{"formula": "ordered Mg0.5Cd0.5S0.5Se0.5", "sg": "Pmm2, #25", "case": "at 1 GPa", "xc": "PET-OMAD-S (machine-learned potential)", "κ_l,avg (300 K) [W/m-K]": 6.244, "directionally averaged lattice thermal conductivity at 300 K without isotope scattering [W/m-K]": 6.404}
{"formula": "Bi2O2Se", "sg": "I4/mmm, #139", "case": "at 10 GPa", "observed": "Bi2O2Se (I4/mmm) at ambient pressure: thermal conductivity = 1 W/(m K) (polycrystal, 295 K, measured total); Bi2O2Se (I4/mmm) at ambient pressure: thermal conductivity = 1.74 W/(m K) (single crystal, in the basal plane, 300 K, frequency-domain thermoreflectance), thermal conductivity = 0.92 W/(m K) (single crystal, along c, 300 K, frequency-domain thermoreflectance)", "xc": "PET-OMAD-S (machine-learned potential)", "κ_l,avg (300 K) [W/m-K]": 6.890, "in-plane (⊥ c) lattice thermal conductivity at 300 K [W/m-K]": 8.303, "κ_L along the c axis at 300 K [W/m-K]": 4.065, "directionally averaged lattice thermal conductivity at 300 K without isotope scattering [W/m-K]": 7.015}
{"formula": "CaTi2O5", "sg": "Pmmn", "xc": "PET-MAD-S 1.6 (machine-learned potential)", "κ_l,avg (300 K) [W/m-K]": 6.178, "directionally averaged lattice thermal conductivity at 300 K without isotope scattering [W/m-K]": 6.221}
{"formula": "HfZr2SiC4", "sg": "P3m1", "xc": "PET-OMAD-S (machine-learned potential)", "κ_l,avg (300 K) [W/m-K]": 24.93, "in-plane (⊥ c) lattice thermal conductivity at 300 K [W/m-K]": 31.69, "κ_L along the c axis at 300 K [W/m-K]": 11.42, "directionally averaged lattice thermal conductivity at 300 K without isotope scattering [W/m-K]": 26.63}
{"formula": "MgTe", "sg": "Fm-3m", "case": "at 2 GPa", "xc": "PET-OMat-S (machine-learned potential)", "κ_l,avg (300 K) [W/m-K]": 6.369, "directionally averaged lattice thermal conductivity at 300 K without isotope scattering [W/m-K]": 6.523}
{"formula": "PbS4Sn", "sg": "P3m1, #156", "case": "1 + 1 superlattice", "xc": "r²SCAN+D3(BJ)", "κ_l,avg (300 K) [W/m-K]": 5.758, "in-plane (⊥ c) lattice thermal conductivity at 300 K [W/m-K]": 8.205, "κ_L along the c axis at 300 K [W/m-K]": 0.865, "directionally averaged lattice thermal conductivity at 300 K without isotope scattering [W/m-K]": 5.819}
{"formula": "KTaO3", "sg": "Pm-3m", "case": "+1.2% shear strain between [110] and [001]", "observed": "unstrained KTaO3 (Pm-3m): thermal conductivity = 13.1 W/(m K) (300 K)", "xc": "PET-OMAD-S (machine-learned potential)", "κ_l,avg (300 K) [W/m-K]": 14.51, "directionally averaged lattice thermal conductivity at 300 K without isotope scattering [W/m-K]": 14.60}
{"formula": "AlIn2Sb3", "sg": "Imm2, #44", "xc": "PET-OMAD-S (machine-learned potential)", "κ_l,avg (300 K) [W/m-K]": 10.44, "directionally averaged lattice thermal conductivity at 300 K without isotope scattering [W/m-K]": 10.49}
{"formula": "AlGaN3Sc", "sg": "I4mm, #107", "case": "at 10 GPa", "xc": "PET-OMat-S (machine-learned potential)", "κ_l,avg (300 K) [W/m-K]": 6.521, "in-plane (⊥ c) lattice thermal conductivity at 300 K [W/m-K]": 7.318, "κ_L along the c axis at 300 K [W/m-K]": 4.928, "directionally averaged lattice thermal conductivity at 300 K without isotope scattering [W/m-K]": 6.534}
{"formula": "cassiterite (O2Sn)", "case": "-4.5% uniaxial strain along [110]", "observed": "unstrained O2Sn (P42/mnm): thermal conductivity = 30.4 W/(m K) (328 K), thermal conductivity = 98 W/(m K) (along c, 300 K); unstrained O2Sn (rutile, P42/mnm): thermal conductivity = 55 W/(m K) (in the basal plane)", "xc": "PET-OMAD-S (machine-learned potential)", "κ_l,avg (300 K) [W/m-K]": 27.98, "in-plane (⊥ c) lattice thermal conductivity at 300 K [W/m-K]": 24.66, "κ_L along the c axis at 300 K [W/m-K]": 34.61, "directionally averaged lattice thermal conductivity at 300 K without isotope scattering [W/m-K]": 29.04}
{"formula": "AgK2LiO2", "sg": "I4/mmm, #139", "xc": "DFT-r2SCAN", "κ_l,avg (300 K) [W/m-K]": 5.559, "in-plane (⊥ c) lattice thermal conductivity at 300 K [W/m-K]": 2.640, "κ_L along the c axis at 300 K [W/m-K]": 11.40, "directionally averaged lattice thermal conductivity at 300 K without isotope scattering [W/m-K]": 5.617}
{"formula": "Al3As2Sb", "sg": "P3m1, #156", "case": "at 1 GPa", "xc": "PET-MAD-S 1.6 (machine-learned potential)", "κ_l,avg (300 K) [W/m-K]": 30.41, "in-plane (⊥ c) lattice thermal conductivity at 300 K [W/m-K]": 36.69, "κ_L along the c axis at 300 K [W/m-K]": 17.83, "directionally averaged lattice thermal conductivity at 300 K without isotope scattering [W/m-K]": 30.69}
{"formula": "InIrLiNb", "sg": "F-43m, #216", "xc": "DFT-r2SCAN", "κ_l,avg (300 K) [W/m-K]": 10.51, "directionally averaged lattice thermal conductivity at 300 K without isotope scattering [W/m-K]": 10.57}
{"formula": "AsMgNaO4", "sg": "I-4, #82", "xc": "DFT-r2SCAN", "κ_l,avg (300 K) [W/m-K]": 3.988, "in-plane (⊥ c) lattice thermal conductivity at 300 K [W/m-K]": 4.375, "κ_L along the c axis at 300 K [W/m-K]": 3.213, "directionally averaged lattice thermal conductivity at 300 K without isotope scattering [W/m-K]": 3.992}
{"formula": "ordered Al0.75In0.25Sb", "sg": "P-43m, #215", "xc": "PET-MAD-S 1.6+D3(BJ) (machine-learned potential)", "κ_l,avg (300 K) [W/m-K]": 15.83, "directionally averaged lattice thermal conductivity at 300 K without isotope scattering [W/m-K]": 15.96}
{"formula": "ordered Mg0.75Zn0.25O", "sg": "Pmmm, #47", "case": "+1.2% biaxial strain in the (001) plane", "xc": "PET-OMAD-S (machine-learned potential)", "κ_l,avg (300 K) [W/m-K]": 13.60, "directionally averaged lattice thermal conductivity at 300 K without isotope scattering [W/m-K]": 13.96}